DFT results

indium monosulfide in Pnnm, No. 58, biaxial ε∥ = +1%, (100) plane by N12 → mean atomic volume 25 Å³ per atom; vs experiment: unstrained InS (Pnnm): volume = 23.29 Å³/atom (diffraction)
SrPt3Si2 in P6/mmm, No. 191 by revTPSS → mean atomic volume 17 Å³ per atom
Ti4Ir in I4/m, No. 87 by SOGGA → mean atomic volume 15 Å³ per atom
SrCr2Sb2 in P-3m1, No. 164 by GGA-PBEsol → mean atomic volume 27 Å³ per atom
PdIn in P63/mmc, No. 194 by r²SCAN → mean atomic volume 20 Å³ per atom
TaMo5Pt2 in P-4m2, No. 115 by GGA-PBEsol → mean atomic volume 16 Å³ per atom
Ta3Ir6CuAu2 in Immm, No. 71 by GGA-PBEsol → mean atomic volume 15 Å³ per atom
Cd3HgSe4 in I-42m, No. 121 by HSE → mean atomic volume 29 Å³ per atom